Simulation summary

Task: estimate the PBE result for As2BaFeHg (space group F222).
Answer: mean atomic volume 24 A^3/atom

Task: estimate the PBEsol result for CoFeNi2 (space group Pmm2) (+2.4% biaxial strain in the (100) plane).
Answer: mean atomic volume 11 A^3/atom

Task: estimate the GFN1-xTB (tight binding) result for gallium nitride (GaN) (space group P63/mmc).
Answer: mean atomic volume 11 A^3/atom
Experimentally, GaN (P63mc) has a volume of 11.52 Å³/atom (diffraction).

Task: estimate the MACE-MPA-0 (machine-learned potential) result for Nb2C (space group Pnma) (+1.6% uniaxial strain along [010]).
Answer: mean atomic volume 14 A^3/atom

Task: estimate the rev-vdW-DF2 result for GeSSe (space group C2/m).
Answer: mean atomic volume 22 A^3/atom

Q: What does SevenNet-l3i5+D3(BJ) (machine-learned potential) give for SrAl6ZrO12 (space group C2) (-1% biaxial strain in the (100) plane)?
A: The mean atomic volume is 12 A^3/atom.

Q: What does PBE give for ordered Si1.5Ge0.5C (space group P3m1) (at 6 GPa)?
A: The mean atomic volume is 13 A^3/atom.

Q: What does rSCAN give for In2AsP (space group P3m1) (+2% biaxial strain in the (0001) plane)?
A: The mean atomic volume is 28 A^3/atom.

Q: What does EAM (force field) give for TiW6 (space group Fmmm)?
A: The mean atomic volume is 16 A^3/atom.

Task: estimate the SevenNet-l3i5+D3(BJ) (machine-learned potential) result for ordered ZnS0.5Se0.5 (space group R3m) (at 1 GPa).
Answer: mean atomic volume 21 A^3/atom

Task: estimate the MACE-MPA-0 (machine-learned potential) result for GeHfO8Si2 (space group P3m1).
Answer: mean atomic volume 21 A^3/atom

Q: What does PET-OMAD-S (machine-learned potential) give for pyrochlore La2Ti2O7 (space group Fd-3m) (+3% uniaxial strain along [110])?
A: The mean atomic volume is 13 A^3/atom.
As measured, unstrained La2Ti2O7 (P21) has a volume of 12.65 Å³/atom (diffraction).

Q: What does PBE give for LuO6Sc2Y (space group P4/mmm)?
A: The mean atomic volume is 13 A^3/atom.

Q: What does revPBE+D3(BJ) give for rock-salt calcium sulfide (space group Fm-3m)?
A: The mean atomic volume is 22 A^3/atom.
When CaS (Fm-3m) is measured, the volume is 23.03 Å³/atom (diffraction).

Task: estimate the PBEsol result for Fe2CoPd (space group P4/mmm) (-1% biaxial strain in the (001) plane).
Answer: mean atomic volume 12 A^3/atom

Q: What does MEAM (force field) give for Fe5Mn (space group P2/m)?
A: The mean atomic volume is 12 A^3/atom.

Task: estimate the MACE-MPA-0 (machine-learned potential) result for BiCa2O6Ta (space group I4/m).
Answer: mean atomic volume 15 A^3/atom

Task: estimate the PET-OMat-S (machine-learned potential) result for FeMgO3 (space group R-3).
Answer: mean atomic volume 10 A^3/atom

Q: What does PBE give for CrMnPt2Cd2 (space group Pm)?
A: The mean atomic volume is 20 A^3/atom.

Q: What does rev-vdW-DF2 give for tungsten diphosphide (WP2) (space group C2/m) (+0.8% uniaxial strain along [010])?
A: The mean atomic volume is 15 A^3/atom.
Measurements on unstrained WP2 (C2/m) find a volume of 14.60 Å³/atom (diffraction).

Q: What does PBEsol give for Cu2ScTi (space group Pmm2)?
A: The mean atomic volume is 15 A^3/atom.

Q: What does PET-MAD-S 1.6 (machine-learned potential) give for monoclinic sodium hydroxide (space group P21/m) (-1% biaxial strain in the (001) plane)?
A: The mean atomic volume is 10 A^3/atom.
As measured, unstrained NaOH (P21/m) has a volume of 10.98 Å³/atom (diffraction).

Task: estimate the CHGNet 0.3.0 (machine-learned potential) result for tin disulfide (SnS2) (space group Fd-3m) (-0.5% biaxial strain in the (001) plane).
Answer: mean atomic volume 25 A^3/atom

Q: What does PET-OMat-S (machine-learned potential) give for Co3Fe (space group P4/mmm)?
A: The mean atomic volume is 11 A^3/atom.